rVV10 gives Zr3SSe5 (space group P3m1) (on the lattice of Sn3SSe5) a calculated VBM–CBM gap of 0.4 eV.
r2SCAN meta-GGA gives LiTiTe2 (space group P-3m1) a V/N of 24 A^3/atom.
r2SCAN meta-GGA gives TaPd (space group P4/nmm, no. 129) a N(E) within ~0.2 eV of E$_F$ of 0.502 states/eV per atom and an average Fermi velocity of 4.784 10⁵ m/s.
DFT (PBEsol) predicts that Al$_2$S$_3$ (space group Imm2, no. 44) has a V/N of 21 A^3/atom.
HSE06 hybrid DFT gives Cu$_2$CrS$_4$ (space group P$\bar{4}$2m, no. 111) (+1% isotropic strain within the (001) plane) a calculated smallest direct gap of 1.326 eV.
DFT (PBEsol) predicts that SnGe$_9$ (space group R3m, no. 160) (remark: without LO-TO splitting) has a maximum zone-center phonon frequency (no LO-TO splitting) of 279 cm⁻¹.
DFT (PBEsol) predicts that Ti₆IrBi (space group Pm3̄) (+1% biaxial strain in the (001) plane) has a calculated VBM–CBM gap of 0.0 eV.
vdW-DF3-opt1 predicts that BSi$_2$P (space group I$\bar{4}$2d, no. 122) (under an applied pressure of 6 GPa) has a calculated VBM–CBM gap of 0.3 eV.
DFT (PBEsol) gives HfPt$_7$ (space group Fm$\bar{3}$m, no. 225) a N(E) within ~0.2 eV of E$_F$ of 0.992 states/eV per atom.
r²SCAN+rVV10 gives LaAgMo$_2$O$_8$ (space group I$\bar{4}$, no. 82) an average electron effective mass of 1.61 mₑ.
MS2 gives Ga$_2$AlAsS$_3$ (space group Cm, no. 8) an E$_f$ of -0.7 eV atom⁻¹.
PET-MAD-S 1.6 (machine-learned potential) gives YZrPSe (space group R3m, no. 160) a polycrystalline shear modulus in the Voigt-Reuss-Hill approximation of 56.43 GPa, a Hill-averaged Young's modulus of 140.4 GPa, an elastic constant C$_{11}$ of 149.9 GPa, an elastic constant C$_{12}$ of 43.45 GPa, an elastic constant C$_{13}$ of 67.69 GPa and an elastic constant C$_{33}$ of 172.3 GPa.
DSH predicts that MgCdHgZnSe$_4$ (space group Pm, no. 6) has a calculated VBM–CBM gap of 2.1 eV.
DFT (PBEsol) gives Na3In3Se4S2 (space group C2/m) (remark: doubtful) a harmonic mean of the directional hole effective masses of 0.578 mₑ.
PET-OMat-S (machine-learned potential) predicts that Mg2SiO4 (space group P-3m1) (+1.2% uniaxial strain along [11-20]) has a V/N of 11 A^3/atom. In experiments on unstrained Mg2SiO4 (Pnma), the volume is 10.36 Å³/atom (295 K, diffraction).
GLLB-SC predicts that ZnHgS$_2$ (space group I$\bar{4}$2d, no. 122) has a harmonic mean of the directional hole effective masses of 0.349 mₑ.
DFT (PBEsol) gives MgCu$_2$SnTe$_4$ (space group I$\bar{4}$2m, no. 121) a V/N of 29 A^3/atom.
HSE12+SOC predicts that TiW$_2$N$_3$ (space group P6$_3$mc, no. 186) (constrained to the TiNb$_2$N$_3$ lattice) has a N(E) within ~0.4 eV of E$_F$ of 0.366 states/eV per atom.
DFT (PBEsol) predicts that MnPtO3 (space group R-3) (remark: without LO-TO splitting) has a maximum zone-center phonon frequency (no LO-TO splitting) of 549 cm⁻¹.
PET-OMAD-S (machine-learned potential) predicts that In2Al4P3Sb3 (space group P3m1) has a V/N of 26 A^3/atom.
SevenNet-l3i5 (machine-learned potential) gives CaLa$_2$TiO$_6$ (space group R3, no. 146) an elastic constant C$_{44}$ of 52.17 GPa, a VRH Poisson's ratio of 0.280, an isotropic aggregate V$_P$ of 5.552 km/s, a speed of sound (shear waves, polycrystal) of 3.070 km/s and a θ$_D$ from elastic constants of 421.5 K.
PBEsol+SOC predicts that Ta$_2$VMnCo$_2$ (space group C2/m, no. 12) has a N(E) within ~0.2 eV of E$_F$ of 1.276 states/eV per atom, a highest spin moment of any atom of 1.146 Bohr magnetons and a largest orbital moment magnitude on any atom of 0.033 Bohr magnetons.
optPBE-vdW gives NaAuBaTe$_2$ (space group P2/c, no. 13) a harmonic mean of the directional hole effective masses of 0.626 mₑ, a polycrystalline shear modulus in the Voigt-Reuss-Hill approximation of 7.77 GPa, a Hill-averaged Young's modulus of 21.00 GPa, a Γ-point frequency of the computational cell's topmost phonon branch of 180.0 cm⁻¹, a VRH Poisson's ratio of 0.352 and an isotropic aggregate V$_P$ of 2.471 km/s.
DFT (PBEsol) predicts that HfVSi$_2$O$_7$ (space group C2, no. 5) (under an applied pressure of 1.5 GPa) has a calculated VBM–CBM gap of 0.9 eV.